DFT results

| crystal | symmetry | case | observed | method | remark | result |
|---|---|---|---|---|---|---|
| NiCu3 | Cmmm, No. 65 | biaxially strained by +2.4% in the (100) plane, cell otherwise fixed | unstrained Cu0.75Ni0.25 (alloy, Fm-3m): band gap = 0 eV (metallic, no gap) | DFT (r2SCAN) | - | computed band gap 0.00 eV |
| InAl2N3 | P3m1, No. 156 | - | - | DFT (r2SCAN) | without LO-TO splitting | top optical phonon 801 cm⁻¹ |
| γ′-Ni3Al | Pm-3m | - | - | DFT-PBEsol | - | lowest optical phonon at the zone centre (negative if imaginary) 212.2 cm⁻¹ |
| Y2HfTiO7 | Cm, No. 8 | biaxially strained by +1% in the (100) plane, cell otherwise fixed | - | DFT-PBE | doubtful: the k-points may have missed a band edge, or a crossing of bands | mean electron mass 4.77 electron masses |
| TiTa2Nb2Ru5 | P4/mmm, No. 123 | - | - | DFT-PBE | - | density of states within about 0.2 eV of the Fermi level 0.916 states/eV per atom |
| InB5N3As3 | Cm | - | - | DFT-PBEsol | doubtful | density of states within about 0.4 eV of the Fermi level 0.054 states/eV per atom |
| manganese selenogallate | I-42m, No. 121 | - | MnGa2Se4 (I-4): ordered moment = 4.8 μB (for Mn, neutron powder diffraction at 4.2 and 3 K) | DFT-PBE | - | largest spin moment on one atom 4.177 μB |
| CoPt3Ni2 | P2/m, No. 10 | - | - | WC | - | density of states within about 0.4 eV of the Fermi level 1.317 states/eV per atom; spin polarisation near the Fermi level -38.09 %; largest spin moment on one atom 1.918 μB |